HSE06 gives orthorhombic BaPtZn₃ (010) [No. 36] (12.0 Å slab) a calculated band gap Eg of 0.00 eV.
HSE06 predicts that orthorhombic Ca₂Y₄Au₄ZnAgIn₆ [No. 44] has a calculated band gap Eg of 0.00 eV.
HISS+SOC gives a (001) surface slab of LaAuIn (~12 Å thick, indexed on the ordered crystal's axes) a calculated band gap Eg of 0.00 eV.
MGGAC predicts that tetragonal Ta₄Mn [No. 87] has a calculated band gap Eg of 0.00 eV.
PBEsol gives the (001) surface of CaPtGe [P21/c] (13.9 Å film) a calculated band gap Eg of 0.00 eV.
HSE06 predicts that monoclinic HfTi₃C₂N₂ [No. 12] has a calculated band gap Eg of 0.00 eV.
Measurements on BaZrO3 (cubic perovskite, Pm-3m) find a band gap of 4.74 eV (UV-visible transmittance). HSEsol predicts that rhombohedral BaZrO₃ [No. 167] has a calculated band gap Eg of 4.66 eV.
HSE06 predicts that orthorhombic Sr₂MgBi₂ (110) [No. 36] (14.1 Å slab) has a calculated band gap Eg of 0.84 eV.
r2SCAN gives the (110) surface of Sc5IrNi4 [P4/mmm] (8.8 Å film) a calculated band gap Eg of 0.00 eV.
HSE06 gives tetragonal Rb₂TiCl₄Br₂ (100) [No. 139] (3.6 Å slab) a calculated band gap Eg of 3.30 eV.
HISS gives a (112̄0) surface slab of Ga₄BP₄Sb (~8 Å thick, indexed on the ordered crystal's axes) a calculated band gap Eg of 1.15 eV.
HISS predicts that the (10-10) surface of Cu2Sb3 [R-3c] (8.1 Å film) has a calculated band gap Eg of 0.00 eV.
HSE06 gives the (110) surface of La4Ag3Cu [P4/mmm] (7.8 Å film) a calculated band gap Eg of 0.00 eV.
HSE12 predicts that monoclinic Na₂Li₂V₄Se₅S₃ [No. 8] has a calculated band gap Eg of 0.56 eV.
HSE06 gives a (001) surface slab of Rh₂B (about 8 Å thick, with gold in place of the outermost rhodium) a calculated band gap Eg of 0.00 eV.
HSEsol predicts that BaZn2Al4Ga [Immm] has a calculated band gap Eg of 0.00 eV.
HSE06 predicts that tetragonal ReCr₂O₆ [No. 136] has a calculated band gap Eg of 1.36 eV.
HISS gives the (11-20) surface of Sc2Pd3Sn2 [R3m] (11.3 Å film) a calculated band gap Eg of 0.00 eV.
HSE06 predicts that hexagonal Sr₃IrN₃ [No. 176] has a calculated band gap Eg of 0.00 eV.
HSE06 gives monoclinic CuMnBiSe₃ (010) [No. 11] (5.9 Å slab) (remark: not the ground state) a calculated band gap Eg of 0.46 eV.
AM05 predicts that monoclinic V₂Mo₂Si₇Ge [No. 8] has a calculated band gap Eg of 0.00 eV.
HSE06 gives hexagonal GdCd₃ (0001) [No. 194] (7.4 Å slab) a calculated band gap Eg of 0.00 eV.
vdW-DF-C09 predicts that orthorhombic Ba₄Y₄SbAs₃ [No. 38] has a calculated band gap Eg of 0.00 eV.
r2SCAN gives the (101) surface of Rh4Pt5Zn [P4/mmm] (8.1 Å film) a calculated band gap Eg of 0.00 eV.
PBEsol+DMFT gives orthorhombic LiAgMn₂Zr₂S₈ [No. 44] (remark: not the ground state) a calculated band gap Eg of 0.00 eV.
HSE06 predicts that a (110) surface slab of TiRu₂Ni₃Al₄ (about 8 Å thick, with platinum in place of the outermost aluminum) has a calculated band gap Eg of 0.00 eV.
HISS gives hexagonal In₃AlO₆ (112̄0) [No. 187] (3.4 Å slab) a calculated band gap Eg of 4.05 eV.
HSE06 gives the (100) surface of BaRu2O6 [Pbam] (9.0 Å film) a calculated band gap Eg of 0.00 eV.
PBEsol+DMFT predicts that hexagonal Co₃Ni (0001) [No. 194] (7.9 Å slab) has a calculated band gap Eg of 0.00 eV.
HSE06 predicts that tetragonal Y₂InSn₂ (100) [No. 127] (7.7 Å slab) has a calculated band gap Eg of 0.00 eV.
AM05 predicts that triclinic NbV₃O₁₀ [No. 1] has a calculated band gap Eg of 1.70 eV.
HSE06 predicts that tetragonal IrRhCoAl₃ [No. 99] has a calculated band gap Eg of 0.00 eV.